First-principles data

According to Stillinger-Weber (force field), wurtzite zinc selenide (space group P63mc) (+1% biaxial strain parallel to (0001)) (remark: without LO-TO splitting) has a highest optical phonon frequency at Γ of 334 cm⁻¹. As measured, unstrained ZnSe (zincblende, F-43m) has a highest zone-centre phonon of 207 cm⁻¹ (Raman scattering).
At the r2SCAN level, orthorhombic Pb2ZrHfO6 (space group Pmm2) ((001) biaxial strain, ε_∥ = +2%, ε_⊥ = 0) shows an avg. NN distance r_NN of 2.152 Å, a minimum distance from Zr to its nearest neighbors of 1.983 Å and a longest Zr bond length in the first coordination shell of 2.244 Å.